{"compound": "zircon-type praseodymium orthovanadate", "method": "HSE06", "remark": "4f levels left out", "computed band gap [eV]": 4.53, "experiment": "band gap = 3.06 eV (optical absorption)"}
{"compound": "Sr4TiGeV2O12", "space_group": "P4/mmm", "method": "r²SCAN+U", "computed band gap [eV]": 0.69}